With r2SCANh, we obtain for ilmenite-type CaPbO3 in R-3 a theoretical Eg^dir of 3.02 eV, a density ρ of 6.86 g cm⁻³ and an energy above the convex hull of competing phases of -20 meV atom⁻¹. With r²SCAN, we obtain for Cu3S3Sb in No. 161 a theoretical band gap of 1.15 eV. In experiments on Cu3S3Sb (phase not stated), the band gap is 1.83 eV (approximate value). Calculations on tin monosulfide in No. 221 with GGA-PBE yield a V/N of 22.3 A^3/atom. When SnS (Pnma) is measured, the volume is 24.54 Å³/atom (diffraction). Calculations on HHfLuO3 in No. 2 with HSE yield a theoretical Eg^dir of 5.18 eV. With BEEF-vdW, we obtain for CsKNaSb in R3m a V/N of 43.2 A^3/atom. With GGA-PBE, we obtain for PtB in P63/mmc a net spin moment of 0.00 μ_B/atom. With r2SCAN+rVV10, we obtain for B5PSe2S2 in P3m1 a density ρ of 3.57 g cm⁻³ and an energy above the convex hull of competing phases of 49 meV atom⁻¹. With GGA-PBE, we obtain for high-temperature clinoenstatite (magnesium metasilicate) in No. 15 a formation enthalpy of -2.78 eV atom⁻¹. In the lab, MgSiO3 (enstatite (orthorhombic), Pbca) shows a formation enthalpy of -1545.6 kJ/mol (298.15 K). Calculations on Na3Ni4O8 in No. 10 with r2SCAN+U (remark: the magnetic order is undecided) yield a net spin moment of 0.07 μ_B/atom. Calculations on Tl2CdTe4 in I-42d with r2SCAN+rVV10 yield a density ρ of 6.93 g cm⁻³, an energy above the convex hull of competing phases of 51 meV atom⁻¹ and an atomization energy per atom of 2.55 eV atom⁻¹. With r²SCAN, we obtain for Sr2BiSb2 in I4/mmm a formation enthalpy of -0.82 eV atom⁻¹. With PBEsol+DMFT at 600 K with a fixed double counting, paramagnetic, we obtain for HSbV3 in No. 40 a gap in the paramagnetic DMFT spectral function of 0.0 eV, a DMFT mass enhancement 1/Z of 1.3, a γ per formula unit (DMFT) of 8.7 mJ/(mol K²), a largest unscreened (instantaneous) local moment along one axis within DMFT of 1.90 μ_B and a largest long-time local moment (z component, paramagnetic DMFT) of 0.2 μ_B. With GGA-PBE, we obtain for ZnAl2S4 in I-4 a theoretical Eg^dir of 3.11 eV. Calculations on TlBr in P63/mmc with GGA-PBE yield a formation enthalpy of -0.85 eV atom⁻¹. Experiment gives TlBr (Pm-3m) a formation enthalpy of -173.2 kJ/mol (298.15 K). With GGA-PBE, we obtain for Ta7Te4 in No. 119 a density ρ of 9.83 g cm⁻³, an atomization energy per atom of 6.10 eV atom⁻¹ and a N(EF) of 0.73 per eV per atom. With r²SCAN, we obtain for Ti2NbMo2Sb4 in C2/m a V/N of 20.5 A^3/atom. Calculations on chromia in No. 148 with r2SCAN+U yield a density ρ of 5.01 g cm⁻³ and an energy above the convex hull of competing phases of 125 meV atom⁻¹. In experiments on Cr2O3 (R-3c), the density is 5.2 g/cm³ (theoretical full density). Calculations on Ge2NiPd in No. 31 with r²SCAN yield a V/N of 14.8 A^3/atom. With r²SCAN, we obtain for As2Co2Sr in No. 139 an incompressibility of 74 GPa. Calculations on F4FeNa2 in No. 55 with r²SCAN yield a V/N of 12.2 A^3/atom. Calculations on F4PdRb2 in No. 123 with r²SCAN yield a net spin moment of 0.00 μ_B/atom. Calculations on Hf6NiPd2 in No. 140 with GGA-PBE yield a V/N of 19.2 A^3/atom. Calculations on ordered SrTe0.25S0.75 in No. 166 with r2SCAN+rVV10 yield a density ρ of 4.04 g cm⁻³, an energy above the convex hull of competing phases of 31 meV atom⁻¹ and an atomization energy per atom of 4.78 eV atom⁻¹. With r2SCAN+U, we obtain for CsKCo2O4 in P4mm a density ρ of 4.48 g cm⁻³ and an energy above the convex hull of competing phases of 41 meV atom⁻¹. Calculations on Fe5Na2O8 in No. 1 with r²SCAN yield a largest local moment of 3.48 μ_B, a net magnetization of 0.23 T and an energy gain of the FM state over the most stable alternative spin configuration of -367 meV per magnetic atom. With r²SCAN, we obtain for Au7Na11Pt2 in No. 8 a V/N of 20.9 A^3/atom. With r²SCAN, we obtain for RbB5C in I4/mmm a net spin moment of 0.00 μ_B/atom. With GGA-PBE, we obtain for CoGaTi in No. 62 an incompressibility of 140 GPa. Calculations on ThVB4 in Cmmm with r²SCAN yield a largest local moment of 0.99 μ_B, a net magnetization of 0.00 T, an absolute value of the spin polarization at EF of 0.0 % and an energy gain of the FM state over the most stable alternative spin configuration of -58 meV per magnetic atom. With r²SCAN, we obtain for Ca2Pd4Zn13 in No. 160 a density ρ of 7.51 g cm⁻³, an energy above the convex hull of competing phases of -6 meV atom⁻¹, an atomization energy per atom of 2.52 eV atom⁻¹ and a N(EF) of 0.28 per eV per atom. With GGA-PBE, we obtain for Li2CuP in P63/mmc an incompressibility of 61 GPa. Calculations on KPZn in No. 198 with r²SCAN yield a density ρ of 3.14 g cm⁻³, an energy above the convex hull of competing phases of 106 meV atom⁻¹ and an atomization energy per atom of 2.39 eV atom⁻¹.